r2SCAN meta-GGA gives Ba2Mn2Sb2O [P6_3/mmc] a magnetic moment per atom of 0.00 μB per atom. r2SCAN meta-GGA gives BaNiP2 [Cmcm] a volume of 24.8 A^3/atom. r2SCAN meta-GGA gives KInMo2O8 [R-3] a volume of 15.9 A^3/atom. When KInMo2O8 (Pnma) is measured, the volume is 15.81 Å³/atom (diffraction). PET-MAD, harmonic (on a structure that the potential relaxed and DFT didn't) gives I4O10 [P-1] a frequency of the softest zone-centre optic mode with a machine-learning interatomic potential (negative when imaginary) of 56 cm^-1, a highest zone-centre mode wavenumber from an ML force field neglecting LO/TO splitting of 859 cm^-1, a phonon ω_min over cell-doubling q (ML potential, < 0 if imaginary) of 14 cm^-1 and an upper limit of the phonon spectrum predicted by an ML potential of 876 cm^-1. As measured, I4O10 (P21/c) has a highest zone-centre phonon of 834 cm⁻¹ (Raman spectroscopy). r2SCAN+rVV10 predicts that TaWTe [P4/nmm] has a density ρ of 13.21 g/cm3, a formation energy ΔE_cp relative to the most competing phases of 215 meV atom⁻¹, an E_coh per atom of 6.47 eV/atom and a DOS at E_F of 0.47 per eV per atom. HSE06 hybrid DFT predicts that Cs2TlSbCl6 [C2/m] has a theoretical bandgap of 2.40 eV. r2SCAN+U gives Mn2CrOsO6 [R3] a density ρ of 6.82 g/cm3 and a formation energy ΔE_cp relative to the most competing phases of 17 meV atom⁻¹. r2SCAN+U gives CoSbO4 [P-421m] an E_form of -1.45 eV/atom. r2SCAN+rVV10 predicts that RbBeP [P6_3/mmc] has an E_form of -0.52 eV/atom. HSE06 hybrid DFT gives calcium hexafluoroplumbate(IV) [R-3] a theoretical bandgap of 5.82 eV. r2SCAN+rVV10 predicts that Gd8C8Br3 [Pmm2] has a volume of 19.8 A^3/atom. DFT (PBE) gives ErAgGe [P-62m] an E_form of -0.65 eV/atom.